We ran PBEsol on M'-TaYO4 (#13) and found that its E_f is -3.37 eV atom⁻¹. In experiments on it, the formation enthalpy is -2067 kJ/mol (M' monoclinic, powder, 298 K, oxide melt solution calorimetry with literature oxide enthalpies).
We ran PBE on ordered Sc0.5Al0.5N (#123) and found that its electron effective mass m* is 0.24 m_0.
When a sheet of ZrSSe (two layers, turned 180°, S over Zr) is calculated with LDA (remark: doubtful), the VBM depth below vacuum is 5.94 eV.
We ran PBEsol on SbAlNAs (P3m1) and found that its ρ_calc is 4.900 g/cm3, its average nearest-neighbour interatomic distance is 2.146 angstrom, its a is 3.964 angstrom, its cell length c is 5.920 angstrom and its mean Sb–neighbor distance (3 nearest neighbors) is 2.316 angstrom.
When ordered Ba0.5Sr0.5Cl2 (#59) ((2,2) superlattice) is calculated with PBE, the bulk modulus B is 32 GPa.
When SnGeTe2 (R3m) (4 + 4 superlattice) is calculated with PBEsol, the volume is 28.6 Å³ per atom.
We ran LDA on a sheet of Ge2Sb2S5 and found that its VBM depth below vacuum is 5.72 eV.
When CuPt-ordered InAs0.5Sb0.5 is calculated with WC, the N(E) within ~0.4 eV of EF is 0.079 states/eV per atom.
When chalcopyrite CdGeAs2 (I-42d) is calculated with PBE+D3(BJ), the calculated band gap is 0.00 eV. When it is measured, the band gap is 0.53 eV.
When TiSiC2 (P63mc) is calculated with PBEsol, the electron effective mass m* is 0.65 m_0.
We ran LDA on PbSnS2 (#31) ((2,2) superlattice) and found that its electron effective mass m* is 0.18 m_0.
We ran PBE+D3(BJ) on a 2D sheet of MoSSe (180°-twisted bilayer, Se-on-S stacking) and found that its adhesion energy between the two layers is 0.354 J/m^2.